Compound & Space group & System & measured & Theory & Remark & Result \\
\hline
Ga2Al2PAs3 & Fmm2 & - & - & LDA & - & ΔH$_{f}$ -0.43 eV/atom \\
CsRhTe2 & R-3m & - & - & GGA-PBEsol & - & θ$_{D}$^el 202.2 K \\
rock salt silicon carbide & Fm$\bar{3}$m, #225 & - & SiC (51-layer polytype, R3m): volume 10.34 Å³/atom (diffraction) & GGA-PBEsol & - & volume per atom 8.2 Å^3/atom \\
KZnSb & P4/nmm & - & - & LDA & - & elastic tensor component C$_{44}$ 10.87 GPa; Poisson's ratio (Voigt–Reuss–Hill average) 0.289; polycrystalline longitudinal elastic wave velocity v$_{l}$ 3.282 km/s; transverse elastic wave velocity in the polycrystal 1.788 km/s; θ$_{D}$^el 199.4 K \\
Mg2Zn3SSe4 & Cm & - & - & CAM-B3LYP & - & B$_{0}$ 61 GPa \\
Rb$_{2}$ZrCl$_{2}$I$_{4}$ & C2/m, #12 & ε$_{biax}$ = +0.5% in the (001) plane & - & HSE06 & without LO-TO splitting & highest phonon wavenumber at q = 0 (without LO–TO splitting) 308 cm^-1 \\
RbSr$_{2}$TaO$_{5}$ & Immm, #71 & in the unit cell of RbBa$_{2}$TaO$_{5}$ & - & HSE06 & - & calculated minimum vertical band gap 4.723 eV \\
RbKCaH4 & I4mm & +5.4% shear strain between [001] and [100] & - & BEEF-vdW & - & calculated minimum vertical band gap 3.605 eV \\
FeRu$_{3}$Ga$_{12}$ & Amm2, #38 & - & - & GGA-PBEsol & - & shear modulus (VRH average) 69.47 GPa; polycrystalline Young's modulus (Hill) 174.9 GPa; highest Gamma-point phonon wavenumber of the calculated cell 328.2 cm^-1; formation energy referenced to the P42/mnm phases of FeGa$_{3}$ and RuGa$_{3}$ 4.478 meV per atom; Poisson's ratio (Voigt–Reuss–Hill average) 0.259; polycrystalline longitudinal elastic wave velocity v$_{l}$ 5.388 km/s \\
Hf$_{2}$NSe & R3m, #160 & - & - & MACE-MPA-0 (machine-learned potential) & - & volume per atom 15.4 Å^3/atom \\
SrPd4O8 & R-3m & - & - & MACE-MPA-0 (machine-learned potential) & without LO-TO splitting & highest phonon wavenumber at q = 0 (without LO–TO splitting) 493 cm^-1 \\
Mg3ZnSe4 & R-3m & - & - & WC & without LO-TO splitting & highest phonon wavenumber at q = 0 (without LO–TO splitting) 334 cm^-1 \\
VFe$_{4}$AlSi$_{2}$ & R$\bar{3}$m, #166 & - & - & vdW-DF3-opt2 & doubtful & electron effective mass m* 1.94 m0 \\
ordered AlTlS$_{0.5}$Se$_{1.5}$ & P3m1, #156 & - & - & evGW0@r²SCAN & - & calculated minimum vertical band gap 1.999 eV \\
CoGe2I6 & C2/m & - & - & LDA & - & calculated VBM–CBM gap 0.00 eV \\
CsY$_{2}$TlS$_{4}$ & P$\bar{6}$m2, #187 & - & - & HSE06 & - & lowest zone-centre optic mode frequency (negative when imaginary) 35.93 cm^-1 \\